* hexagonal ordered Mg₀.₅Zn₀.₅O [P6̄m2, no. 187]: LDA average volume per atom 10.9 Å³/atom
* orthorhombic Li₃Sc₃Ag₃Al₂Ga [Imm2, no. 44]: r2SCAN+D3(BJ)-ATM average volume per atom 16.5 Å³/atom
* tetragonal Cs₂MnI₅Br [I4mm, no. 107]: LDA average volume per atom 36.1 Å³/atom
* TiRu2Si [Fm-3m]: PET-OMAD-S (machine-learned potential) average volume per atom 13.1 Å³/atom
* tetragonal ordered Al₀.₅In₀.₅O [I4mm, no. 107], -2% uniaxial strain along [110]: r2SCAN+D4 average volume per atom 14.7 Å³/atom
* rhombohedral Cd₃Al₂Te₆ [R3, no. 146]: PBEsol average volume per atom 33.2 Å³/atom
* hexagonal NiCu₂Sn₂ [P6̄m2, no. 187]: LDA average volume per atom 15.7 Å³/atom
* monoclinic ordered Sn₀.₅Si₀.₅O₂ [P2/c, no. 13]: PET-OMat-S (machine-learned potential) average volume per atom 10.0 Å³/atom
* monoclinic AgSn₂Bi₃ [Cc, no. 9]: PBEsol average volume per atom 36.5 Å³/atom
* Au, +3% biaxial strain in the (111) plane: LDA average volume per atom 17.0 Å³/atom; vs measured: unstrained Au (Fm-3m): volume = 16.96 Å³/atom (diffraction)
* trigonal Cd₃Zn₃SeTe₅ [P3m1, no. 156], +3% uniaxial strain along [0001]: PBEsol average volume per atom 30.4 Å³/atom
* SrCoO6I [P312]: HSE06 average volume per atom 13.1 Å³/atom
* rhombohedral YScIn₂N₄ [R3̄m, no. 166]: SCAN+rVV10 average volume per atom 12.7 Å³/atom
* CdGeP₂ chalcopyrite: r²SCAN average volume per atom 22.5 Å³/atom; vs measured: volume = 22.15 Å³/atom (diffraction)
* orthorhombic TiTaW₂Si₂ [Fmm2, no. 42]: r²SCAN average volume per atom 14.9 Å³/atom
* Ca2ZrO4 [Pbam]: r2SCAN+D3(BJ)-ATM average volume per atom 13.1 Å³/atom
* tetragonal Zn₂OS [I4̄2d, no. 122], -3.6% biaxial strain in the (100) plane: BEEF-vdW average volume per atom 15.6 Å³/atom
* LaLu2In [P4/mmm]: MACE-MPA-0 (machine-learned potential) average volume per atom 29.5 Å³/atom
* orthorhombic CsBeBr₂Cl [Cmc2₁, no. 36]: PBEsol average volume per atom 32.0 Å³/atom
* orthorhombic Cu₂GeSe₂Te [Imm2, no. 44]: LDA average volume per atom 22.2 Å³/atom
* tetragonal Al₂SnSe [I4̄2d, no. 122], +1% biaxial strain in the (110) plane: TM average volume per atom 26.7 Å³/atom
* MnP-type NiGe: r²SCAN average volume per atom 13.3 Å³/atom; vs measured: volume = 13.40 Å³/atom (diffraction)
* cinnabar-type HgSe [P3₂21, no. 154]: PET-OMat-S+D3(BJ) (machine-learned potential) average volume per atom 25.9 Å³/atom; vs measured: HgSe (F-43m): volume = 28.15 Å³/atom (diffraction)
* cubic MgZrIrIn [F4̄3m, no. 216], -1.5% biaxial strain in the (001) plane: r²SCAN average volume per atom 17.8 Å³/atom